| Compound | Space group | Case | Functional | Remark | Result | lab value |
|---|---|---|---|---|---|---|
| TaNb2VN4 | P-6m2 | - | DFT-HSE06 | - | theoretical VBM–CBM gap 0.0 eV | - |
| NaRbTeBr6 (11-20) | P312, No. 149 | 3.7 Å film | DFT-r2SCAN | - | E_vac − EF 6.2 eV | - |
| RuLaSbO6 | P312, No. 149 | - | DFT-PBEsol | - | E_f -1.9 eV atom⁻¹ | - |
| YKO2 | P63/mmc, No. 194 | neutral interstitial H atom, 32-atom cell | DFT-HSE06 | - | theoretical largest eigenvalue gap in the neighborhood of the Fermi level 5.045 eV; theoretical E_gap (HOMO-LUMO) 0.000 eV | - |
| TiRu2NiAl2 | P4mm | Hf substituting for Ti, 1 in 4 | OFR2 | doubtful: it includes the strain energy of another functional's geometry | energy of substitution 0.3 eV | - |
| α-GeSe | Pnma, No. 62 | - | DFT (LDA) | doubtful: it relaxed to a cell whose proportions differ from the given one's by over 8% | theoretical largest eigenvalue gap in the neighborhood of the Fermi level 0.251 eV; theoretical E_gap (HOMO-LUMO) 0.251 eV | band gap = 1.2 eV (optical) |
| PtSn2Se6 | P-31m, No. 162 | - | rVV10 | - | harmonic average of the effective mass of holes over crystal directions 0.130 m_e; Hill-averaged shear modulus GH 17.81 GPa; Young's modulus (Voigt–Reuss–Hill average) 45.83 GPa; elastic stiffness c11 107.9 GPa; elastic stiffness c12 28.64 GPa | - |
| ZrMgF6 | Fm-3m, No. 225 | Zr-site Ta, 1 in 4 | DFT-HSE06 | - | theoretical largest eigenvalue gap in the neighborhood of the Fermi level 6.558 eV; theoretical E_gap (HOMO-LUMO) 1.990 eV; net μ_spin per cell 1 μB; largest local magnetic moment (spin contribution) 0.806 μB | - |